Compound & Symmetry & Case & Functional & Remark & Result & measured \\
\hline
C$_{3}$NbSi$_{2}$ (010) & Imm2 & film 9.7 angstroms in thickness & DFT-r2SCAN & - & mean NN distance 1.871 Å; z$_{max}$ − z$_{min}$ of the slab's atomic positions 8.277 Å; minimum distance between any two atoms 1.769 Å & - \\
CuIrSc$_{2}$ & Fm$\bar{3}$m & neutral Cu-site vacancy (V$_\text{Cu}$), vs. pure elements, 32 atoms/cell & DFT-PBEsol & - & E$_{f}$ 0.55 eV & - \\
As$_{4}$Ga$_{4}$InN & Cm & - & PET-OMAD-S (machine-learned potential) & without LO-TO splitting & highest phonon wavenumber at q = 0 (without LO–TO splitting) 538 1/cm & - \\
tristrontium aluminate (Sr$_{3}$Al$_{2}$O$_{6}$) & I4/mmm & (101) surface, film 11.0 angstroms in thickness & sX-LDA & - & E$_{vac}$ − E$_{CBM}$ 2.11 eV & - \\
monoclinic zirconium(IV) oxide & P2$_{1}$/c & substitutional Au impurity at the Zr site (Au$_\text{Zr}$), site fraction 1/8 & WC & doubtful: it includes the strain energy of another functional's geometry & energy of substitution 12.31 eV & - \\
B11 TiAg & P4/nmm & (101) surface, 10.8 Å film & r2SCAN+SOC & - & workfunction 4.10 eV & - \\
Ag$_{3}$Pd$_{5}$Sn$_{4}$Zr$_{4}$ & P$\bar{4}$3m & - & mBEEF & - & D(E) averaged from about 0.4 eV below to about 0.4 eV above E$_{F}$ 0.311 states/eV per atom & - \\
Au$_{3}$Cd$_{2}$Cu$_{10}$La$_{6}$Sn$_{9}$ & C2 & dopants on nearby sites & DFT-HSE06 & - & D(E) averaged from about 0.4 eV below to about 0.4 eV above E$_{F}$ 0.348 states/eV per atom & - \\
ScRu2Bi & Fm-3m & - & DFT (LDA) & doubtful & average electron speed at the Fermi level 2.428 10⁵ m/s & - \\
Ti3V2CN4 & I4mm & neutral N vacancy (site 2 of 4), 50-atom cell & MGGAC & - & D(E) averaged from about 0.4 eV below to about 0.4 eV above E$_{F}$ 0.449 states/eV per atom & - \\
Sc4Si3 & I-43d & C substituting for Si, 1 in 12 & rev-vdW-DF2 & doubtful: it includes the strain energy of another functional's geometry & energy of substitution 1.50 eV & - \\
Hf2Ru & P4/mmm & - & r2SCAN+SOC & doubtful: it includes the strain energy of another functional's geometry & ΔE$_{f}$ -0.54 eV/atom & - \\
CdAl4As4Se & R3m & (11-20) surface, 6.1 Å film & DFT-PBEsol & - & calculated minimum direct energy gap 0.454 eV & - \\
Ca$_{5}$Mg & P$\bar{6}$m2 & neutral Mg antisite on the Ca site (Mg$_\text{Ca}$) (site 2 of 3), periodic cell with 24 atoms & DFT-HSE06 & - & D(E) averaged from about 0.4 eV below to about 0.4 eV above E$_{F}$ 0.853 states/eV per atom & - \\
LaScZn$_{2}$ & P4/mmm & neutral interstitial O (O$_\text{i}$), vs. pure elements, 32 atoms/cell & DFT-r2SCAN & - & E$_{f}$ -4.69 eV & - \\
GePtZr$_{2}$ & P2$_{1}$/m & - & MACE-MPA-0 (machine-learned potential) & without LO-TO splitting & highest phonon wavenumber at q = 0 (without LO–TO splitting) 201 1/cm & - \\
C$_{3}$NbTa$_{2}$W (11$\bar{2}$0) & R3m & film 4.6 angstroms in thickness & vdW-DF-cx & - & workfunction 3.76 eV & - \\
silver indium disulfide (AgInS$_{2}$) & Pmn2$_{1}$ & substitutional Te impurity at the S site (Te$_\text{S}$) (next to 1 Ag and 3 In), site fraction 1/16 & DFT-HSE06 & doubtful: it includes the strain energy of another functional's geometry & energy of substitution 0.45 eV & - \\
SrZn$_{3}$ & Pmmn & - & DFT-HSE06 & doubtful: it includes the strain energy of another functional's geometry & ΔE$_{f}$ -0.18 eV/atom & - \\
hexagonal close-packed elemental rubidium & - & neutral native Rb interstitial (Rb$_\text{i}$), periodic cell with 36 atoms & DFT-PBEsol & - & D(E) averaged from about 0.4 eV below to about 0.4 eV above E$_{F}$ 0.875 states/eV per atom & - \\
AcOH & F-43m & (110) surface, 8.3 Å film & DFT-HSE06 & - & z$_{max}$ − z$_{min}$ of the slab's atomic positions 6.748 Å; minimum distance between any two atoms 2.377 Å & - \\
AgSbS2 & Pnma & - & HSEsol+SOC & - & calculated minimum direct energy gap 1.866 eV & AgSbS2 (miargyrite, monoclinic, Cc): band gap 1.72 eV (powder, diffuse reflectance spectroscopy) \\
InLa$_{2}$Ni$_{2}$ (100) & P4/mbm & film 11.3 angstroms in thickness & DFT (LDA) & - & calculated VBM–CBM gap 0.00 eV & bulk InLa2Ni2 (P4/mbm): band gap 0 eV (a metal, no gap) \\
Ca$_{2}$In$_{4}$O$_{9}$Sr & R32 & - & N12 & doubtful & direction-averaged hole mass m$_{h}$ (harmonic mean) 2.065 m_e & - \\